DFT results

NiAs-type cobalt monoantimonide(11-20) slab, thickness t = 3.8 Å by LDA => magnetic moment 0.15 μB/atom
Y2CuGeBi in P63/mmc by HISS => density of states within about 0.4 eV of the Fermi level 0.163 states/eV per atom
Ti3VAl2N2(11-20) slab in P3m1, no. 156, thickness t = 7.3 Å by PBEsol => density of states within about 0.2 eV of the Fermi level 0.641 states/eV per atom
strontium zinc oxide(010) slab in Pnma, no. 62, thickness t = 6.6 Å by HSE06 => calculated smallest direct gap 3.142 eV [experiment: SrZnO2 (Pnma): band gap = 3.95 eV (nanostructure, optical absorption edge)]